Computed values

r2SCANh run on ZnTiMoO₆ (P4̄2₁m, No. 113) finished: calculated smallest direct band-gap energy Eg,dir = 2.74 eV, calculated band gap in the presence of spin-orbit coupling = 2.66 eV, density = 5.26 g/cm^3, formation energy with respect to competing phases = 66 meV per atom
HSE06 run on BiSb₃Te₆ (C2/m, No. 12) finished: calculated smallest direct band-gap energy Eg,dir = 0.55 eV; vs lab value: BiSb3Te6 (alloy, R-3m): band gap = 0.17 eV (FTIR absorption edge)
HSE06 run on Zn₂AuInTe₄ (I4̄2m, No. 121) finished: calculated smallest direct band-gap energy Eg,dir = 1.01 eV
HSE06 run on TlTaSe₃ (Pnma, No. 62) finished: calculated smallest direct band-gap energy Eg,dir = 0.65 eV
HSE06 run on magnesium silicon arsenide (C222, No. 21) finished: calculated smallest direct band-gap energy Eg,dir = 1.63 eV; vs lab value: MgSiAs2 (I-42d): optical gap = 1.83 eV (at an unstated temperature)
HSE06 run on Be₄Al₄C₂Se₃S₃ (Pmm2, No. 25) finished: calculated smallest direct band-gap energy Eg,dir = 2.82 eV
HSE06 run on LaIr₄Sn₃Sb₉ (R3, No. 146) finished: calculated smallest direct band-gap energy Eg,dir = 0.79 eV
r2SCAN+U run on Mg₃WO₆ (R3, No. 146) finished: calculated smallest direct band-gap energy Eg,dir = 4.03 eV
HSE06 run on Re₂PS₄I₂ (P1̄, No. 2) finished: calculated smallest direct band-gap energy Eg,dir = 1.95 eV
HSE06 run on Mg₂OSe (Pmmn, No. 59) finished: calculated smallest direct band-gap energy Eg,dir = 3.62 eV, calculated band gap in the presence of spin-orbit coupling = 3.55 eV
HSE06 run on La2HfO5 (Pnma) finished: calculated smallest direct band-gap energy Eg,dir = 5.63 eV, calculated band gap in the presence of spin-orbit coupling = 5.58 eV, density = 6.82 g/cm^3, formation energy with respect to competing phases = 25 meV per atom
HSE06 run on W₂Si₂AsP₅ (P3m1, No. 156) finished: calculated smallest direct band-gap energy Eg,dir = 0.89 eV